Calculated properties

## TaSbO<sub>4</sub> in Cc, #9
DFT-r2SCAN results
high-frequency dielectric constant: 5.33
frequency of the lowest-lying optic mode at the zone centre: 61 cm⁻¹
top of the phonon spectrum at Γ with the LO–TO correction applied: 933 cm⁻¹

## Ac3Ir in Pnma
DFT-r2SCAN results
magnetic moment: 0.0 μB per atom

## LaRhIn2 in Cmcm
DFT-r2SCAN results
density: 8.43 g/cm³
energy above the lowest-energy combination of other phases: -47 meV/atom
cohesion energy: 4.31 eV/atom
DOS at the Fermi level: 0.40 per eV per atom

## Ca<sub>3</sub>Hg<sub>4</sub>Te in R-3m, #166
DFT-r2SCAN results
volume per atom: 28 Å³ per atom

## KSe in P63/mmc, temperature: 600, doping: 21
a relaxation time of 10 fs in r²SCAN with spin-orbit coupling results
peak thermoelectric power factor (PF) for electrons at 600 K with a constant relaxation time of 10 fs: 8.2 μW/(cm K²)
power factor S²σ at optimal hole doping at 600 K for a relaxation time of 10 fs: 12.6 μW/(cm K²)

## Li2CuGe2 in I41/amd
DFT-r2SCAN results
density: 4.96 g/cm³
energy above the lowest-energy combination of other phases: -27 meV/atom
cohesion energy: 3.25 eV/atom
DOS at the Fermi level: 0.23 per eV per atom

## ZnCl<sub>2</sub> (zinc chloride) in R3, #146
r²SCAN, of the electrons alone, at long wavelengths results
birefringence magnitude: 0.005
real part of the refractive index: 1.634
expt.: ZnCl2 (phase not stated): refractive index = 1.681 (at 589 nm)

## Na<sub>2</sub>PtTe<sub>2</sub> in Immm, #71
DFT-HSE06 results
calculated smallest direct gap: 1.65 eV

## Cs<sub>3</sub>AgSi<sub>4</sub> in Pmmn, #59, temperature: 300
DFT-r2SCAN results
four-phonon (4ph) share of scattering among the phonons responsible for heat transport at 300 K from the Peierls–Boltzmann equation in r2SCAN: 17 %
phonon mean free path at 50% cumulative lattice thermal conductivity at 300 K (BTE, r2SCAN): 6.2 nm

## SrPdN in P4<sub>2</sub>/mmc, #131
DFT-r2SCAN results
width of the photon-energy interval showing hyperbolic behaviour: 0.96 eV
chroma in the L*a*b* color space: 12
color coordinate L*: 56
a* (+ red, − green): 12
b* color value (+ yellow, − blue): 2
minimum plasma energy over polarizations: 0.56 eV

## TaB in Pnma
PBEsol, Reuss's bound at 300 K results
PBEsol Reuss bulk modulus K<sub>R</sub> at 300 K: 294 GPa
expt.: TaB (Cmcm): bulk modulus = 302 GPa (compression measurement)

## SrAl<sub>4</sub> in I4/mmm, #139
anisotropic Eliashberg theory in r²SCAN results
T<sub>c</sub> (anisotropic Eliashberg, r2SCAN): 0.1 K

## Rb2KFeF6 in Fm-3m
r²SCAN+U, at 0 K, by one route results
spontaneous polarization P<sub>s</sub>: 0.0 μC/cm²

## Hg<sub>2</sub>SnCl<sub>6</sub> in C2/m, #12
DFT-r2SCAN results
ΔH<sub>f</sub>: -0.9 eV/atom

## CaMgSn in P4/nmm
DFT-r2SCAN results
density: 3.69 g/cm³
energy above the lowest-energy combination of other phases: 24 meV/atom
cohesion energy: 2.98 eV/atom

## RaCeN<sub>2</sub> in P6<sub>3</sub>/mmc, #194
DFT-r2SCAN results
ΔH<sub>f</sub>: -1.1 eV/atom